{"compound": "trigonal YIrZn", "space_group": "P31m, No. 157", "system": "neutral Y-on-Ir antisite (next to 3 Y and 6 Zn), 27 atoms/cell", "method": "GGA-PBEsol", "density of electronic states g(E) within roughly 0.4 eV on either side of the Fermi level [states/eV per atom]": 0.591}
{"compound": "tetragonal Pd₈Te", "space_group": "I4/mmm, No. 139", "system": "(1 1 0) slab, 11.7 Å slab", "method": "r²SCAN", "density of electronic states g(E) within roughly 0.2 eV on either side of the Fermi level [states/eV per atom]": 1.057}
{"compound": "monoclinic TaS₄", "space_group": "C2/c, No. 15", "system": "Se substituting for S (site 4 of 4), 1/32 substitution", "method": "PET-OMat-S+D3(BJ) (machine-learned potential)", "substitution energy E_sub [eV]": 0.3}
{"compound": "tetragonal Sc₂Pd₉Te", "space_group": "P4/mmm, No. 123", "method": "HSE", "density of electronic states g(E) within roughly 0.4 eV on either side of the Fermi level [states/eV per atom]": 0.376}
{"compound": "tetragonal LaRh₄In₆", "space_group": "I-42m, No. 121", "method": "r²SCAN+SOC", "density of electronic states g(E) within roughly 0.4 eV on either side of the Fermi level [states/eV per atom]": 0.548}
{"compound": "monoclinic ordered Cd₀.₄Zn₀.₆Te₀.₁S₀.₃Se₀.₆", "space_group": "Pm, No. 6", "method": "GGA-PBEsol", "mean atomic volume [Å³/atom]": 24}
{"compound": "tetragonal ordered Ba₀.₅Sr₀.₂₅Ca₀.₂₅", "space_group": "P4mm, No. 99", "system": "(1 1 0) slab, 13.5 Å slab", "method": "r²SCAN", "specific surface energy [J/m2]": 0.4}
{"compound": "hexagonal Sc₂HfB₆", "space_group": "P6/mmm, No. 191", "system": "(10-10) slab, 9.4 Å slab", "method": "HSE", "density of electronic states g(E) within roughly 0.2 eV on either side of the Fermi level [states/eV per atom]": 0.213}
{"compound": "orthorhombic Hf₂Zn₂Ga", "space_group": "Cmmm, No. 65", "method": "r²SCAN+rVV10", "remark": "doubtful: it includes the strain energy of another functional's geometry", "heat of formation [eV/atom]": -0.4}
{"compound": "monoclinic CrPt₂Al₄", "space_group": "C2/m, No. 12", "system": "Si substituting for Al (11-fold site), 1/24 substitution", "method": "MS-B86bl", "remark": "doubtful", "total magnetic moment per cell [Bohr magnetons]": 0.119}
{"compound": "zinc monoxide", "system": "Te substituting for Zn, 1/18 substitution", "method": "DD-r²SCANH", "remark": "doubtful", "calculated largest spacing between adjacent energy levels near the Fermi level [eV]": 2.014, "expt.": "undoped ZnO (P63mc): band gap = 3.37 eV (powder, 10 K, photoluminescence)"}
{"compound": "CaPt2Ga2", "space_group": "P4/nmm", "method": "r²SCAN+SOC", "density of electronic states g(E) within roughly 0.4 eV on either side of the Fermi level [states/eV per atom]": 0.398}